We ran evGW0@PBEsol on KBiS2 in R3m (at 3 GPa) and found that its computed direct gap Eg,dir is 2.524 eV. As measured, KBiS2 (alloy, Fm-3m) at ambient pressure has a band gap of 1.23 eV (diffuse reflectance).
When orthorhombic Cu₂SiO₃ in #36 (-1.6% isotropic strain within the (100) plane) is calculated with HSE06+D3(BJ), the computed direct gap Eg,dir is 2.911 eV, the strain energy is 2.652 meV atom⁻¹ and the mean in-plane stress (negative in compression) is -1.855 GPa.
When β-HfMo2O8 in C2/c (-1.5% uniaxial strain along [100]) is calculated with GGA-PBEsol, the computed direct gap Eg,dir is 2.993 eV.
We ran HISS on tetragonal Be₄CdTe₅ in #119 (uniaxial strain ε = -1.6% along [001]) and found that its computed direct gap Eg,dir is 2.660 eV, its strain energy is 1.436 meV atom⁻¹ and its σ_uniaxial (tensile > 0) is -1.156 GPa.
We ran revTPSS on hexagonal RbBrF₂ in #194 ((0001) biaxial strain, ε∥ = +2%, ε⊥ = 0) and found that its computed direct gap Eg,dir is 3.194 eV.
We ran r²SCAN on rhombohedral CaAl₂P₂ in #166 and found that its computed direct gap Eg,dir is 1.972 eV.
We ran HSEsol on alpha-Ga2O3 in R-3c (+2% biaxial strain in the (10-10) plane) and found that its computed direct gap Eg,dir is 4.325 eV. Measurements on unstrained Ga2O3 (corundum, R-3c) find a smallest direct gap of 5.32 eV.
When tetragonal Cs₂BiOF₅ in #107 (cell parameters taken from Cs₂VOF₅) is calculated with DD-RSH-CAM+SOC, the computed direct gap Eg,dir is 6.927 eV.
We ran HSE12 on triclinic MgBiSbF₁₂ in #1 (+1.5% isotropic strain within the (001) plane) and found that its computed direct gap Eg,dir is 5.603 eV.
When monoclinic MgHg₃SSe₂Te in #8 (-2.4% isotropic strain within the (100) plane) is calculated with PBEsol+D3(BJ) (remark: doubtful: the gap is so narrow that the bands may be crossed or inverted), the computed direct gap Eg,dir is 0.118 eV.
When Al3AsSb2 in P-4m2 is calculated with GGA-PBEsol, the computed direct gap Eg,dir is 0.714 eV.
We ran r2SCAN+D3(BJ) on monoclinic Se₂S in #5 (+2.4% isotropic strain within the (010) plane) and found that its computed direct gap Eg,dir is 1.423 eV.
When Li3AgSi2O6 in P21 is calculated with CAM-B3LYP, the computed direct gap Eg,dir is 7.268 eV.
We ran PBE0 on cubic HfPtSi in #216 (+2% axial strain along [001] at fixed cross-section) and found that its computed direct gap Eg,dir is 3.604 eV.
We ran DFT-LDA on tetragonal CuAlSnSe₄ in #82 (-2% isotropic strain within the (001) plane) and found that its computed direct gap Eg,dir is 0.318 eV.
We ran TASK on orthorhombic GeSi₃ in #59 ((001) biaxial strain, ε∥ = +3%, ε⊥ = 0) and found that its computed direct gap Eg,dir is 1.041 eV.